Computed values

| Crystal | Space group | Functional | Mean atomic volume [A^3/atom] | experiment |
|---|---|---|---|---|
| PtTe2 | P-3m1 | rev-vdW-DF2 | 25 | volume = 24.43 Å³/atom (diffraction) |